Simulation summary

Within MACE-MPA-0 (machine-learned potential), Cu2ScGaO4 (P-3m1) (remark: without LO-TO splitting) is found to have a top zone-centre optical mode of 680 cm⁻¹.

Within CHGNet 0.3.0 (machine-learned potential), hcp rhenium (P63/mmc) (remark: without LO-TO splitting) is found to have a top zone-centre optical mode of 87 cm⁻¹.

Within PBEsol, Nb2CIn MAX phase (remark: without LO-TO splitting) is found to have a top zone-centre optical mode of 651 cm⁻¹.

InGa2AlS6 (R3) was studied in SevenNet-0 (machine-learned potential) (remark: without LO-TO splitting), where its top zone-centre optical mode equals 335 cm⁻¹.

Within PBE+D3, Na6CdBr8 (Fm-3m) (remark: without LO-TO splitting) is found to have a top zone-centre optical mode of 234 cm⁻¹.

Within PET-MAD-S 1.6 (machine-learned potential), MgTe3 (P-421m) (-3% biaxial strain in the (001) plane, other dimensions held) (remark: without LO-TO splitting) is found to have a top zone-centre optical mode of 277 cm⁻¹.

Within PET-MAD-S 1.6 (machine-learned potential), InGaPAs (R3m) (-1.2% biaxial strain in the (0001) plane) (remark: without LO-TO splitting) is found to have a top zone-centre optical mode of 323 cm⁻¹.

Within PBEsol, C15 CaPd2 (Fd-3m) (remark: without LO-TO splitting) is found to have a top zone-centre optical mode of 258 cm⁻¹.

Within vdW-DF, HfZrO4 (P-4m2) (at 9 GPa) (remark: without LO-TO splitting) is found to have a top zone-centre optical mode of 661 cm⁻¹.

GaAlNP (P3m1) ((0001) in-plane biaxial strain of -2%) was studied in PET-OMAD-S+D3(BJ) (machine-learned potential) (remark: without LO-TO splitting), where its top zone-centre optical mode equals 543 cm⁻¹.

Within PBE, CuAlTe2 (R-3m) (remark: without LO-TO splitting) is found to have a top zone-centre optical mode of 257 cm⁻¹.

Within r2SCAN, ordered Sc0.6In0.4N (I4/mmm) (remark: without LO-TO splitting) is found to have a top zone-centre optical mode of 631 cm⁻¹.

ordered In0.5Sc0.5N (P3m1) was studied in PBEsol (remark: without LO-TO splitting), where its top zone-centre optical mode equals 560 cm⁻¹.

CoPd3B2 (Fmm2) was studied in MACE-MPA-0 (machine-learned potential) (remark: without LO-TO splitting), where its top zone-centre optical mode equals 391 cm⁻¹.

Within GFN1-xTB (tight binding), WZrS4 (P-3m1) (remark: doubtful: it relaxed to a cell whose proportions differ from the given one's by over 8%; without LO-TO splitting) is found to have a top zone-centre optical mode of 396 cm⁻¹.

niobium digermanide (I4/mmm) (pressure: 3 GPa) was studied in PET-OMAD-S (machine-learned potential) (remark: without LO-TO splitting), where its top zone-centre optical mode equals 211 cm⁻¹.

Measurements on AlAs (zinc blende, F-43m) find a highest zone-centre phonon of 363 cm⁻¹ (Raman). wurtzite AlAs (P63mc) was studied in r2SCAN (remark: without LO-TO splitting), where its top zone-centre optical mode equals 367 cm⁻¹.

Experiment gives unstrained CdTe (F-43m) a highest zone-centre phonon of 141 cm⁻¹ (Raman scattering). Within PBE, cubic cadmium telluride ((001) in-plane biaxial strain of +1.2%) (remark: without LO-TO splitting) is found to have a top zone-centre optical mode of 130 cm⁻¹.

Within PBE, SiSn (Pmma) (remark: without LO-TO splitting) is found to have a top zone-centre optical mode of 382 cm⁻¹.

AuCuFe2Sb2 (P-4m2) was studied in MACE-MPA-0 (machine-learned potential) (remark: without LO-TO splitting), where its top zone-centre optical mode equals 182 cm⁻¹.

As measured, unstrained Na2MoO4 (cubic spinel, Fd-3m) has a highest zone-centre phonon of 888 cm⁻¹ (powder, 300 K, Raman spectroscopy). alpha-sodium molybdate (uniaxially strained by -0.5% along [001]) was studied in r2SCAN (remark: without LO-TO splitting), where its top zone-centre optical mode equals 911 cm⁻¹.

PbSbS2Br (C2/m) (uniaxially strained by +2% along [100]) was studied in PBEsol (remark: without LO-TO splitting), where its top zone-centre optical mode equals 288 cm⁻¹.

Mg4SnSiO8 (F-43m) was studied in LDA (remark: without LO-TO splitting), where its top zone-centre optical mode equals 796 cm⁻¹.

Within PET-OMat-S (machine-learned potential), VCr5Co4 (P4/mmm) (remark: without LO-TO splitting) is found to have a top zone-centre optical mode of 295 cm⁻¹.